First-principles data

W2TiCoS6 in P-62m, #189 by r2SCAN+rVV10 => volume per atom 17 Å3/atom
VMg3O4 in Cmmm, #65 by r²SCAN => shear modulus 128 GPa, Young modulus 307 GPa
FeSi-type MnSi by r²SCAN => maximum local magnetic moment 2.19 μB, μ_0M_s 1.00 T, abs(P(E_F)) 67 %, energy of the lowest non-ferromagnetic order relative to the ferromagnetic state 59 meV per magnetic atom [measured: ordered moment = 0.4 μB (cubic B20, for Mn, 0 K), saturation magnetisation = 0.205 T (B20, bulk)]
Ta2NdRbO6 in Pm, #6 by r²SCAN (remark: 4f moments left out) => net magnetization 0.0 μB/atom
In3Ti4B2 in P63/mmc, #194 by r²SCAN => formation energy per atom -0.4 eV atom⁻¹
Fe3Mn4Sb3 in I4/mmm, #139 by r2SCAN+rVV10 => formation energy per atom 0.0 eV atom⁻¹
TaMgNa3O5 in P-1, #2 by HSE06 => calculated minimum direct band gap 6.10 eV, calculated E_g (with SOC) 5.97 eV
GaSi3 in Pmma, #51 by r²SCAN => D_calc 3.27 g cm⁻³, formation energy ΔE_cp relative to the most competing phases 107 meV atom⁻¹, E_coh 4.10 eV atom⁻¹, density of states at the Fermi level 0.10 per eV per atom
RuGdO4 in Pca21, #29 by r²SCAN => volume per atom 12 Å3/atom
ZrMn3S5 in C2/m, #12 by r2SCAN+rVV10 => formation energy per atom -1.3 eV atom⁻¹
CrGa2O5 in P2/m, #10 by r2SCAN+U+rVV10 (remark: the magnetic order is undecided) => net magnetization 0.2 μB/atom
V2CrFeLiCsO9 in P21/m, #11 by r²SCAN => bulk modulus B_0 39 GPa
Sc3PdH4 in P4/mmm by r²SCAN => net magnetization 0.0 μB/atom
V5B2As in I4/mcm, #140 by GGA-PBEsol => bulk modulus B_0 241 GPa
AlMn4Ti3H in Pmmm, #47 by r²SCAN => shear modulus 38 GPa, Young modulus 97 GPa
Cu4NiP2 in I4/m, #87 by r2SCAN+rVV10 => D_calc 6.80 g cm⁻³, formation energy ΔE_cp relative to the most competing phases 130 meV atom⁻¹, E_coh 4.14 eV atom⁻¹, density of states at the Fermi level 0.44 per eV per atom
Re2Nb2Ba3K2O13 in I4/mmm, #139 by r²SCAN => formation energy per atom -2.6 eV atom⁻¹
KTiTe2 in R-3m by r²SCAN (remark: the magnetic order is undecided) => net magnetization 0.0 μB/atom
K2Mg2TeO6 in C2/m, (001) surface by r²SCAN => surface energy γ 0.5 J m⁻²
HfSbSiSe6 in C2/m, #12 by r2SCAN+rVV10 => D_calc 5.47 g cm⁻³, formation energy ΔE_cp relative to the most competing phases 53 meV atom⁻¹, E_coh 4.10 eV atom⁻¹
Ag2Mo3Si5 in P4mm, #99 by r²SCAN => net magnetization 0.0 μB/atom
SrCuSb2O5 in P-1 by r²SCAN => volume per atom 16 Å3/atom
MgLi5SbTe2 in P-3m1, #164 by r2SCAN+rVV10 => volume per atom 23 Å3/atom
VCu3O5 in P21/m, #11 by r2SCAN+U => D_calc 4.27 g cm⁻³, formation energy ΔE_cp relative to the most competing phases 63 meV atom⁻¹
Re3Fe4Pd in P-6m2, (0001) surface by r²SCAN => surface energy γ 2.4 J m⁻²
AgBa in Pm-3m, #221 by r²SCAN => net magnetization 0.0 μB/atom
Sc2Pd3S6 in C2/m, #12 by HSE06 => calculated E_gap 0.8 eV
Sr2InAlO5 in P21/m by r²SCAN => volume per atom 14 Å3/atom
AlZnFe6C2 in R-3m, #166 by r²SCAN => shear modulus 91 GPa, Young modulus 230 GPa
ZrO(NO3)2 in Pc by r2SCAN+rVV10 => net magnetization 0.0 μB/atom
Y9Sb7O24 in R3, #146 by diffusion Monte Carlo on cohesion (with LDA's fixed nodes) => DMC atomization energy per atom 5.82 eV atom⁻¹
willemite-II Si3N4, compare: structure by GGA-PBEsol => E_g (PBEsol) 3.96 eV [measured: Si3N4 (amorphous): band gap = 5.0 eV (stoichiometric)]